DFT results

As measured, SiC (cubic, F-43m) has a smallest direct gap of 6.0 eV (300 K). DFT-r2SCAN predicts that wurtzite carborundum (initially wurtzite) has a calculated smallest direct gap of 4.487 eV. MS2 gives a two-dimensional crystal of ordered W₀.₅Mo₀.₅O₃ (+1.6% in-plane biaxial strain) a calculated smallest direct gap of 2.652 eV. GW (G₀W₀@PBE) gives ordered In₀.₂₅Ga₀.₅Al₀.₂₅P in Amm2, no. 38 (-1% biaxial strain parallel to (100)) a calculated smallest direct gap of 2.018 eV. DFT-HSE06 gives Sr₄AlVO₈ in C2/m, no. 12 a calculated smallest direct gap of 2.464 eV. In the lab, SiO2 (P42/mnm) shows an optical gap of 8.75 eV (single crystal, 290 K, optical absorption threshold). DFT (LDA) predicts that moganite (silicon(IV) oxide) has a calculated smallest direct gap of 6.140 eV. HSE03 gives ordered PbZr₀.₅Ti₀.₅O₃ in Imm2, no. 44 (sheared by +1.5% between the [001] and [010] axes) a calculated smallest direct gap of 3.984 eV. In experiments on CaTiO3 (orthorhombic perovskite, Pnma), the smallest direct gap is 3.5 eV (Gamma-Gamma, approximate). DFT-HSE06 gives CaTiO3 in R3m a calculated smallest direct gap of 4.592 eV. DFT-HSE06 gives silver tantalate in R-3c, no. 167 (uniaxially strained by +1.5% along [0001]) a calculated smallest direct gap of 3.225 eV. HSE06@PBE predicts that Li2TaSbO6 in R3 (at 9 GPa) has a calculated smallest direct gap of 5.353 eV. Measurements on unstrained Zr0.5Ti0.5O2 (alloy, Pbcn) find a band gap of 3.65 eV (diffuse reflectance at room temperature). DFT-r2SCAN predicts that ordered Zr₀.₅Ti₀.₅O₂ in Pc, no. 7 (uniaxially strained by +1.5% along [100]) has a calculated smallest direct gap of 3.331 eV. DFT-r2SCAN gives bismuth scandium oxide in R3c, no. 161 (lattice fixed to that of BiFeO₃) a calculated smallest direct gap of 3.498 eV. DFT-PBEsol gives ilmenite-type MnSnO3 in R-3 (-3% biaxial strain in the (0001) plane) (remark: doubtful: the gap is so narrow that the bands may be crossed or inverted) a calculated smallest direct gap of 0.093 eV. Experimentally, BaZrO3 (Pm-3m) has a smallest direct gap of 4.89 eV (cubic perovskite, UV-visible transmittance). GLLB-SC predicts that cubic BaZrO3 in Pm-3m has a calculated smallest direct gap of 6.367 eV. HSE06+D3(BJ) predicts that MgGeCS in Pmm2, no. 25 has a calculated smallest direct gap of 1.514 eV. HSE06@PBE predicts that MgCd2ZnS4 in P3m1 (+1.5% biaxial strain in the (0001) plane, other dimensions held) has a calculated smallest direct gap of 2.570 eV. DFT-PBEsol predicts that Li2TaNbO6 in R3 (+1.6% uniaxial strain along [11-20], other dimensions held) has a calculated smallest direct gap of 3.444 eV.